Simulation summary

1. orthorhombic Mn3Al5 [Cmmm, orthorhombic], (001) plane strained biaxially by +0.75%: PBEsol magnetization M 0.00 μB per atom
2. trigonal Ho2CN2O2 [P-3m1, trigonal]: TASK magnetization M 1.14 μB per atom
3. trigonal CsMnOsO6 [P312, trigonal]: r²SCAN magnetization M 0.44 μB per atom
4. monoclinic Na3CrH6 [C2/m, monoclinic]: PBEsol+SOC magnetization M 0.30 μB per atom
5. monoclinic NaCa2Fe2N3 [Cc, monoclinic]: r²SCAN magnetization M 0.00 μB per atom
6. Fe2BC [P-6m2]: EV93 magnetization M 0.08 μB per atom
7. monoclinic Ca2CrSbO6 [C2/m, monoclinic], ↑↑↓: r²SCAN magnetization M 0.10 μB per atom [lab value: Ca2CrSbO6 (P21/c): saturation moment per atom 0.236 μB (powder, 5 K, magnetometry)]
8. inverse Heusler Mn2CoGe [F-43m], -0.75% biaxial strain in the (001) plane: r²SCAN (remark: doubtful: the run may have ended in a false, metastable or unconverged electronic or spin state) magnetization M 2.23 μB per atom [lab value: unstrained Mn2CoGe (F-43m): saturation moment per atom 0.7475 μB (polycrystal, 5 K, SQUID)]